Computed values

Task: estimate the DFT (r2SCAN) result for P substituting for C (P_C) (next to 2 Mo and 4 W) in MoWC [P21212, orthorhombic] (25% P substitution).
Answer: unit-cell edge length a 4.764 Å, unit-cell parameter b 5.456 Å, c lattice constant 6.185 Å, mean distance between the dopant and its 6 nearest neighbours 2.333 Å and volumetric strain based on volume per atom 7.822 %

Q: What does DFT (PBE) give for a (10-10)-oriented film of BiRh (~7 Å thick)?
A: The unit-cell edge length a is 4.174 Å, the unit-cell parameter b is 5.719 Å, the average nearest-neighbour interatomic distance is 2.726 Å and the z_max − z_min of the atomic positions is 5.776 Å.

Q: What does DFT (PBEsol) give for layered hexagonal AlN?
A: The unit-cell edge length a is 3.302 Å and the c lattice constant is 4.140 Å.

Task: estimate the DFT (PBE) result for C substituting for P (C_P) (next to 6 Al) in Al2ScP3 [P-6m2, hexagonal] (1 out of 12).
Answer: unit-cell edge length a 3.573 Å, c lattice constant 8.976 Å, mean distance between the dopant and its 6 nearest neighbours 2.250 Å and volumetric strain based on volume per atom -3.600 %

Task: estimate the DFT (PBE) result for ZnHf4Si [I422, tetragonal].
Answer: unit-cell edge length a 6.628 Å, c lattice constant 5.262 Å, crystallographic density Dx 11.60 g cm⁻³, average nearest-neighbour interatomic distance 2.764 Å and smallest interatomic separation 2.631 Å

Q: What does DFT (PBEsol) give for a (101)-oriented film of CuAl2 (~8 Å thick)?
A: The unit-cell edge length a is 4.880 Å, the unit-cell parameter b is 4.880 Å, the average nearest-neighbour interatomic distance is 2.489 Å and the z_max − z_min of the atomic positions is 6.199 Å.

Q: What does DFT (PBE) give for B substituting for C (B_C) in calcite-type MgCO3 (12.5% B substitution)?
A: The unit-cell edge length a is 4.689 Å, the c lattice constant is 15.25 Å, the mean distance between the dopant and its 3 nearest neighbours is 1.370 Å and the volumetric strain based on volume per atom is 0.626 %.

Q: What does r2SCAN+D3(BJ) give for InOBr [Pmmn, orthorhombic]?
A: The unit-cell edge length a is 3.639 Å, the unit-cell parameter b is 4.067 Å and the c lattice constant is 8.669 Å.
When it is measured, a = 3.611 Å (quoted from ICSD 24059, on the paper's own axes).